DFT results

DFT (PBEsol) run on rhombohedral ordered Sn₀.₈Ge₀.₂Se in R3̄m, No. 166 (remark: without LO-TO splitting) finished: maximum zone-center phonon frequency (no LO-TO splitting) = 165 cm^-1
HSE06 hybrid DFT run on NiIn2 in Fm-3m, +2% biaxial strain in the (001) plane, other dimensions held (remark: without LO-TO splitting) finished: maximum zone-center phonon frequency (no LO-TO splitting) = 161 cm^-1
DFT (PBEsol) run on Ag2ZnSiS3Se in Cm, on the lattice of Ag2CdSiS3Se (remark: without LO-TO splitting) finished: maximum zone-center phonon frequency (no LO-TO splitting) = 445 cm^-1
HSE06 hybrid DFT run on Li2CaGeSe2S2 in Fmm2 (remark: without LO-TO splitting) finished: maximum zone-center phonon frequency (no LO-TO splitting) = 404 cm^-1
MACE-MPA-0 (machine-learned potential) run on hexagonal LaAgSb in P6₃/mmc, No. 194 (remark: without LO-TO splitting) finished: maximum zone-center phonon frequency (no LO-TO splitting) = 159 cm^-1
HSE06 hybrid DFT run on orthorhombic MgO₂ in Cmcm, No. 63 (remark: without LO-TO splitting) finished: maximum zone-center phonon frequency (no LO-TO splitting) = 964 cm^-1
r2SCAN+D3(BJ) run on rhombohedral SrMgC₂O₆ in R3̄, No. 148, +1% equibiaxial strain in (0001) (remark: without LO-TO splitting) finished: maximum zone-center phonon frequency (no LO-TO splitting) = 1452 cm^-1
r2SCAN meta-GGA run on chalcopyrite AgGaS₂ in I4̄2d, No. 122, +3% equibiaxial strain in (110) (remark: without LO-TO splitting) finished: maximum zone-center phonon frequency (no LO-TO splitting) = 346 cm^-1 [measured: unstrained AgGaS2 (I-42d): highest zone-centre phonon 368.3 cm⁻¹ (E(TO) mode)]
HSE06+D3 run on monoclinic ordered HfS₁.₅Se₀.₅ in Pm, No. 6 (remark: without LO-TO splitting) finished: maximum zone-center phonon frequency (no LO-TO splitting) = 328 cm^-1
HSE06 hybrid DFT run on L21 TiCu₂Al (remark: without LO-TO splitting) finished: maximum zone-center phonon frequency (no LO-TO splitting) = 290 cm^-1
r2SCAN meta-GGA run on trigonal TiNbNi₂Zn₂ in P3̄m1, No. 164, uniaxial strain ε = +1% along [11̄00] (remark: without LO-TO splitting) finished: maximum zone-center phonon frequency (no LO-TO splitting) = 320 cm^-1
PET-MAD-S 1.6+D3(BJ) (machine-learned potential) run on monoclinic ordered Hg₀.₇₅Zn₀.₂₅Te in Pm, No. 6, uniaxial strain ε = -1.2% along [100] (remark: without LO-TO splitting) finished: maximum zone-center phonon frequency (no LO-TO splitting) = 180 cm^-1
r2SCAN meta-GGA run on trigonal In₅GaP₄Sb₂ in P3m1, No. 156 (remark: without LO-TO splitting) finished: maximum zone-center phonon frequency (no LO-TO splitting) = 345 cm^-1
HSE06 hybrid DFT run on tetragonal ordered Mg₀.₅Cd₀.₅SiP₂ in I4̄, No. 82, -1.2% equibiaxial strain in (001) (remark: without LO-TO splitting) finished: maximum zone-center phonon frequency (no LO-TO splitting) = 495 cm^-1
MACE-MPA-0 (machine-learned potential) run on orthorhombic W₂Ni in Cmmm, No. 65 (remark: without LO-TO splitting) finished: maximum zone-center phonon frequency (no LO-TO splitting) = 197 cm^-1
PET-OMAD-S (machine-learned potential) run on orthorhombic MgLa₂O₄ in Imma, No. 74 (remark: without LO-TO splitting) finished: maximum zone-center phonon frequency (no LO-TO splitting) = 518 cm^-1
DFT (PBEsol) run on cubic Hf₃SiO₈ in P4̄3m, No. 215 (remark: without LO-TO splitting) finished: maximum zone-center phonon frequency (no LO-TO splitting) = 814 cm^-1
vdW-DF3-opt2 run on NiAs-type IrSb (remark: without LO-TO splitting) finished: maximum zone-center phonon frequency (no LO-TO splitting) = 172 cm^-1
DFT (PBEsol) run on tetragonal MgZn₂WN₄ in I4̄2m, No. 121 (remark: without LO-TO splitting) finished: maximum zone-center phonon frequency (no LO-TO splitting) = 885 cm^-1
MACE-MPA-0 (machine-learned potential) run on trigonal Ba₂AgAu in P3m1, No. 156 (remark: without LO-TO splitting) finished: maximum zone-center phonon frequency (no LO-TO splitting) = 90 cm^-1
rVV10 run on monoclinic ordered In₂S₀.₅Se₀.₅Te₂ in Pm, No. 6, in the unit cell of Sb₄SSeTe₄ (remark: without LO-TO splitting) finished: maximum zone-center phonon frequency (no LO-TO splitting) = 223 cm^-1
HSE06 hybrid DFT run on monoclinic CoAlSi in P2₁/m, No. 11, pressure: 6 GPa (remark: without LO-TO splitting) finished: maximum zone-center phonon frequency (no LO-TO splitting) = 488 cm^-1
PET-OMat-S (machine-learned potential) run on CoAuBi3 in P21/m, -1% biaxial strain in the (001) plane (remark: without LO-TO splitting) finished: maximum zone-center phonon frequency (no LO-TO splitting) = 208 cm^-1
DFT (PBEsol) run on rhombohedral Bi in R-3m, +1.6% biaxial strain in the (11-20) plane (remark: without LO-TO splitting) finished: maximum zone-center phonon frequency (no LO-TO splitting) = 98 cm^-1 [measured: unstrained Bi (rhombohedral (A7), R-3m): highest zone-centre phonon 98 cm⁻¹ (Raman)]
DFT (PBEsol) run on tetragonal KGaSe₂ in I4̄2d, No. 122 (remark: without LO-TO splitting) finished: maximum zone-center phonon frequency (no LO-TO splitting) = 253 cm^-1
HISS run on tetragonal BaCo₂Sb₂ in I4/mmm, No. 139 (remark: doubtful: it relaxed to a cell whose proportions differ from the given one's by over 8%; without LO-TO splitting) finished: maximum zone-center phonon frequency (no LO-TO splitting) = 191 cm^-1
HSE06 hybrid DFT run on orthorhombic WHfSi₂ in Imm2, No. 44 (remark: without LO-TO splitting) finished: maximum zone-center phonon frequency (no LO-TO splitting) = 432 cm^-1
r2SCAN meta-GGA run on monoclinic SnPbGe₃Si₃ in Pm, No. 6, +1.6% equibiaxial strain in (001) (remark: without LO-TO splitting) finished: maximum zone-center phonon frequency (no LO-TO splitting) = 353 cm^-1
r2SCAN meta-GGA run on cubic ordered Sr₀.₅Ca₀.₅Sc₂O₄ in F4̄3m, No. 216, +1.5% equibiaxial strain in (110) (remark: without LO-TO splitting) finished: maximum zone-center phonon frequency (no LO-TO splitting) = 636 cm^-1
r2SCAN meta-GGA run on hexagonal Ba₂SrCl₆ in P6̄2m, No. 189 (remark: without LO-TO splitting) finished: maximum zone-center phonon frequency (no LO-TO splitting) = 229 cm^-1
MACE-MPA-0+D3(BJ) (machine-learned potential) run on cubic ordered Cd₀.₇₅Zn₀.₂₅O in P4̄3m, No. 215, -0.5% equibiaxial strain in (110) (remark: without LO-TO splitting) finished: maximum zone-center phonon frequency (no LO-TO splitting) = 493 cm^-1
r2SCAN meta-GGA run on hexagonal LaCuTe in P6̄m2, No. 187 (remark: without LO-TO splitting) finished: maximum zone-center phonon frequency (no LO-TO splitting) = 193 cm^-1